Computed values

GGA-PBEsol run on MgZn2Sc2O6 (magnesium zinc scandium oxide) [R3m, no. 160], lattice parameters set to MgZn2In2O6 values (remark: without LO-TO splitting) finished: highest phonon wavenumber at q = 0 (without LO–TO splitting) = 615 cm⁻¹
v2-sregTM run on BeAg2SiTe4 [I-42m, no. 121] finished: hole effective mass mh* harmonically averaged over directions = 0.206 m_0
HSE06+D3 run on HfCl4 (hafnium tetrachloride) [I-42m, no. 121] finished: V/N = 34.8 A^3/atom [measured: HfCl4 (P2/c): volume 27.35 Å³/atom (diffraction)]
r²SCAN run on Cs2SrPb2Se4 [C2/m], -1% biaxial strain in the (001) plane finished: maximum first-shell Cs–neighbour separation r_max = 4.550 Å, relative change in the (001) interplanar spacing = 0.723 %
r²SCAN run on VMoSiGe3 [Cm, no. 8] finished: formation energy = -0.16 eV/atom
GGA-PBEsol run on W3Mo3SnGe (tungsten molybdenum tin germanide) [R3, no. 146], lattice parameters set to Nb3Mo3SnGe values finished: room-temperature resistivity = 21.6 uOhm cm
r²SCAN run on NiSnO3 (nickel stannate) [R3c, no. 161] (remark: not the ground state) finished: V/N = 11.0 A^3/atom
r²SCAN run on Nb3Au2 intermetallic [I4/mmm, no. 139] finished: calculated electronic band gap = 0.00 eV
N12 run on cubic tin dioxide [Pa-3, no. 205], uniaxially strained by +1% along [111], zero transverse strain finished: lowest optical-branch frequency at the BZ center (negative for an imaginary mode) = 93.28 cm⁻¹
sX-LDA run on LuInSi2O7 [C2, no. 5] finished: calculated Eg (direct) = 5.176 eV
HSE run on BaMg2As2 [I4/mmm] finished: calculated electronic band gap = 1.12 eV
r²SCAN run on Sr2AuSb (strontium gold antimonide) [Fm-3m, no. 225] finished: formation energy = -1.07 eV/atom
PBEsol+DMFT run on SrNiSeO6 [P312, no. 149] finished: largest lasting magnetic moment of any d shell in the paramagnetic regime = 0.046 μ_B, maximum equal-time d-shell moment = 1.176 μ_B
GGA-PBEsol run on InSn2 [Pnnm] finished: DOS within ~0.2 eV of EF = 0.593 states/eV per atom, polarization-averaged intraband plasma energy = 5.339 eV, directionally averaged resistivity–mean free path product = 13.52 10⁻¹⁶ Ω m²
HSE run on LiFeO2 (lithium iron(III) oxide) [C2/m, no. 12] finished: V/N = 9.1 A^3/atom
GW (G0W0@HSE06) run on InGa2Al2N5 (indium gallium aluminum nitride) [Cm, no. 8] finished: calculated electronic band gap = 3.23 eV